verbeekite (PdSe₂) by HSE06 → computed least direct gap 1.02 eV, computed band gap with spin-orbit coupling 0.89 eV, density 6.90 g/cm³, energy above competing phases 36 meV/atom [experiment: PdSe2 (distorted pyrite-type orthorhombic, Pbca): density = 6.77 g/cm³; PdSe2 (layered pentagonal, Pbca): band gap = 0.5 eV (optical transmission and reflection)]
BaHfP2 in I-42d by HSEsol → computed least direct gap 1.92 eV, computed band gap with spin-orbit coupling 1.53 eV, density 5.41 g/cm³, energy above competing phases 299 meV/atom
GePbSe₂ in R3m, rhombohedral by HSE06 → computed least direct gap 0.67 eV
CaGaN₃Ti in Cc, monoclinic by r²SCAN → computed least direct gap 3.26 eV
Gd₅O₁₄TaTi₂ in P1, triclinic by HSE06 → computed least direct gap 4.75 eV
Cu3Sc2InO6 in P63/mcm by r2SCAN+U → computed least direct gap 2.37 eV
Br₃CNaSr₃ in I4₁32, cubic by HSE06 → computed least direct gap 0.94 eV
F₃Mg₂NbS₂ in P6̄m2, hexagonal by HSE06 → computed least direct gap 1.75 eV
pyrite-type MgTe₂ by HSE06 → computed least direct gap 1.84 eV
BiLiSe₂ in R3̄m, rhombohedral by HSE06 → computed least direct gap 1.54 eV
Zn4B6O12Se in I-43m by HSE06 → computed least direct gap 6.14 eV, computed band gap with spin-orbit coupling 6.08 eV, density 4.38 g/cm³, energy above competing phases -12 meV/atom [experiment: band gap = 4.42 eV (optical)]
anatase TiO2 in I41/amd by r2SCANh → computed least direct gap 3.74 eV, density 3.91 g/cm³, energy above competing phases -156 meV/atom [experiment: smallest direct gap = 3.98 eV (anatase, experiment quoted from earlier work), density = 3.9 g/cm³ (anatase, specific gravity)]
Ba₅O₂₁Si₈ in C2/c, monoclinic by PBE0 → computed least direct gap 7.03 eV, computed band gap with spin-orbit coupling 7.03 eV, density 3.85 g/cm³, energy above competing phases 4 meV/atom [experiment: Ba5O21Si8 (C2/c): density = 3.93 g/cm³ (Eu-doped)]
F₅NWZn in P4, tetragonal by r2SCANh → computed least direct gap 3.36 eV, computed band gap with spin-orbit coupling 3.30 eV, density 4.99 g/cm³, energy above competing phases 98 meV/atom
InS₃Sb in R3m, rhombohedral by HSE06 → computed least direct gap 1.37 eV
ordered MgBe₄Se₄.₂₅S₀.₇₅ in P4̄m2, tetragonal by HSE06 → computed least direct gap 3.37 eV